First-principles data

In experiments on CuZn (Pm-3m), the bulk modulus is 116.2 GPa (from measured elastic constants). Calculations on β′-CuZn with PBE yield a bulk modulus of 118 GPa.
With MACE-MPA-0 (machine-learned potential), we obtain for RuAg2Co3 in P3m1 a bulk modulus of 155 GPa.
With PBE, we obtain for AlNbRu2 in P4/mmm a bulk modulus of 222 GPa.
With MEAM (force field), we obtain for Mn2FeCo in Pmm2 a bulk modulus of 169 GPa.